First-principles data

| formula | space group | case | method | remark | computed band gap [eV] | experiment |
|---|---|---|---|---|---|---|
| Zr2MnVPt4 | Cmmm | - | DFT (PBEsol) | doubtful | 0.00 | - |
| Si7Ge9 | P3m1, No. 156 | uniaxial strain ∥ [0001]: +0.8% | DFT (PBEsol) | doubtful: the gap is so narrow that the bands may be crossed or inverted | 0.07 | - |
| CdPb3Se2STe | Cm, No. 8 | - | rev-vdW-DF2 | - | 0.88 | - |
| Ca4Sn2SeO7 | Pm, No. 6 | - | DFT (r2SCAN) | - | 0.84 | - |
| Li2NaTa3O9 | P-3m1 | - | HISS+SOC | - | 4.44 | - |
| Mg2Ge | P4/nmm, No. 129 | - | HSE12s | - | 0.00 | Mg2Ge (antifluorite, Fm-3m): band gap = 0.54 eV (298 K) |
| ZrTiO4 | Pmc2_1, No. 26 | - | hybrid DFT (HSE06) | - | 4.31 | ZrTiO4 (alloy, Pbcn): band gap = 3.65 eV (diffuse reflectance at room temperature) |
| Cs3SO4H | P-43m, No. 215 | fixed Cs3SO4F cell | hybrid DFT (HSE06) | - | 3.84 | - |
| MgPb3SnS5 | R3m | - | hybrid DFT (HSE06) | - | 0.52 | - |
| CaZrPd2 | P4/mmm | - | LDA (VWN) | - | 0.00 | - |
| AgIn3As2S2 | P-4m2 | at 3 GPa | hybrid DFT (HSE06) | - | 0.81 | - |
| B3PAsSb | Imm2 | at 9 GPa | hybrid DFT (HSE06) | - | 1.14 | - |